Calculated properties

* CsLuZn3Se5 (R3m): r²SCAN+rVV10 computed least direct gap 2.05 eV
* BaTeO3 (#11): HSEsol computed least direct gap 3.76 eV, density 5.77 g/cm³, energy above competing phases -24 meV/atom; vs experimental value: smallest direct gap 3.8 eV (powder, diffuse reflectance)
* BeSc2(SO4)4 (P-4): r2SCAN meta-GGA computed least direct gap 5.09 eV
* AuTaBr8 (#2): HSE06 hybrid DFT computed least direct gap 2.21 eV
* KAg2SbS4 (#121): HSEsol computed least direct gap 2.33 eV, density 4.23 g/cm³, energy above competing phases -4 meV/atom
* FeThI5Br (Cc): r²SCAN+U computed least direct gap 2.72 eV
* TlCdI2Cl (Pmc21): HSE06 hybrid DFT computed least direct gap 2.44 eV
* Ra2BiTe (#12): HSE06 hybrid DFT computed least direct gap 0.62 eV
* CsHgCl3 (#152): HSE06 hybrid DFT computed least direct gap 2.69 eV
* AuInTe2 (#72): r²SCAN+rVV10 computed least direct gap 0.86 eV
* elpasolite Cs2KBiF6: HSE06 hybrid DFT computed least direct gap 6.44 eV, density 4.59 g/cm³
* Rb2HgGeO4 (#82): r²SCANh computed least direct gap 2.83 eV, density 5.89 g/cm³, energy above competing phases 22 meV/atom